PBE+D3(BJ) gives a nanosheet of Sb$_4$SeS$_5$ (Cm) (2 layers) (remark: doubtful) an ionization energy of 5.25 eV. DFT-PBE predicts that the (110) surface of zinc-blende SnGe (6.6 Å film, hydrogen-capped) has an electron affinity of 3.81 eV. PBE+D4 gives the (100) surface of In2GaNAs2 (Imm2) (7.7 Å film) an ionization energy of 4.89 eV. r²SCAN+D3(BJ)-ATM predicts that beta-InSe has an energy of formation of -0.67 eV/atom. Experiment gives InSe (R3m) a formation enthalpy of -118 kJ/mol, or -0.611 eV per atom (at 298 K). DFT-PBEsol predicts that In2PSb (P-4m2) has a volume of 29.8 Å³/atom. PET-MAD-S 1.6 (machine-learned potential) gives Ti3C2F (P-4m2) a shear modulus (Hill average) of 34.44 GPa, a Young's modulus (Hill average) of 96.70 GPa, an elastic constant C11 of 365.9 GPa, an elastic constant C12 of 68.03 GPa, an elastic constant C13 of 92.37 GPa and an elastic constant C33 of 280.9 GPa. hybrid DFT (HSE06) gives a sheet of PtS2 (P-3m1) (4 layers) an electron affinity of 4.84 eV. SCAN predicts that Si$_3$C (R3m) has a density of states within about 0.4 eV of the Fermi level of 0.162 states/eV per atom.